Calculated properties

## PbBe3O4 [P-62c]
HSE06 results
calculated minimum direct energy gap: 4.48 eV
calculated band gap with SOC: 3.85 eV

## gallium arsenate [C222₁]
HSE06 results
calculated minimum direct energy gap: 5.44 eV

## CaBiO₄CF [Pcca]
HSE06 results
calculated minimum direct energy gap: 4.04 eV

## lutetium uranium oxide Lu₂UO₆ [P4₂/mnm]
HSE06 results
calculated minimum direct energy gap: 3.95 eV

## strontium lanthanum oxide SrLa₂O₄ [I4̄2d]
HSE06 results
calculated minimum direct energy gap: 5.43 eV

## ordered MgIn₀.₂₅Ga₁.₇₅Te₄ [P1]
HSE06 results
calculated minimum direct energy gap: 1.31 eV
calculated band gap with SOC: 1.10 eV

## Ge₂SiO₆ [C2/m]
HSE06 results
calculated minimum direct energy gap: 5.39 eV

## Ba₃Bi₂P₄O₁₆ [C2/c]
HSE06 results
calculated minimum direct energy gap: 5.60 eV
calculated band gap with SOC: 4.83 eV
volumetric mass density: 5.35 g/cm3
signed distance to the hull of all other phases (positive above): -13 meV per atom

## potassium lead telluride K₂Pb₂Te₃ [I2₁3]
HSE06 results
calculated minimum direct energy gap: 1.74 eV
calculated band gap with SOC: 0.83 eV

## SrGaSbO [Pnma]
HSE06 results
calculated minimum direct energy gap: 1.77 eV
calculated band gap with SOC: 1.63 eV

## copper nickel vanadium oxide CuNiVO₄ [Cmcm]
HSE06 results
calculated minimum direct energy gap: 2.82 eV

## calcium zinc tin oxide Ca₂ZnSn₂O₇ [Cmc2₁]
HSE06 results
calculated minimum direct energy gap: 3.78 eV

## WSnLiNaN₄ [I4̄]
HSE06 results
calculated minimum direct energy gap: 2.22 eV

## Li2GeO3 [C2/c]
HSE06 results
calculated minimum direct energy gap: 6.65 eV
experimental value: Li2GeO3 (Cmc21): optical gap = 6.0 eV

## zinc aluminum oxide Zn₅Al₁₈O₃₂ [R3m]
HSE06 results
calculated minimum direct energy gap: 5.99 eV
volumetric mass density: 4.22 g/cm3
signed distance to the hull of all other phases (positive above): 46 meV per atom

## holmium protactinium oxide HoPaO₄ [R3̄m]
HSE06 results
remark: 4f levels left out
calculated minimum direct energy gap: 4.93 eV